r2SCAN+rVV10 run on BiHgO2I in Cmcm finished: average volume per atom = 20.9 Å³/atom
DFT-HSE06 run on PdGeTeO6 in P312 finished: average volume per atom = 11.4 Å³/atom
DFT-PBE run on Li₁₅Ga₄ in R3̄m finished: average volume per atom = 16.5 Å³/atom
DFT-r2SCAN run on Ti₃Fe₃BeGe₂ in P6̄2m finished: average volume per atom = 13.3 Å³/atom
DFT-r2SCAN run on Fe₅O₈ in F4̄3m finished: average volume per atom = 11.1 Å³/atom
DFT-PBE run on ZnTe in P6₃/mmc finished: average volume per atom = 24.2 Å³/atom [measured: ZnTe (F-43m): volume 28.08 Å³/atom (diffraction)]
DFT-r2SCAN run on NaLiPtZn in F-43m finished: average volume per atom = 15.5 Å³/atom
DFT-PBE run on CeSmRh4In2 in R-3m finished: average volume per atom = 19.1 Å³/atom
r2SCAN+rVV10 run on Cs₂SnI₆ double perovskite finished: average volume per atom = 43.5 Å³/atom [measured: volume 43.67 Å³/atom (293 K, diffraction)]
DFT-r2SCAN run on CsRhBr3 in Pm-3m, no spin finished: average volume per atom = 28.4 Å³/atom
DFT-PBE run on NbIrSi in Pnma finished: average volume per atom = 15.0 Å³/atom [measured: volume 14.76 Å³/atom (diffraction)]
DFT-r2SCAN run on Na₂GeTeO₆ in R3̄ finished: average volume per atom = 10.4 Å³/atom [measured: Na2GeTeO6 (P-31c): volume 11.96 Å³/atom (diffraction)]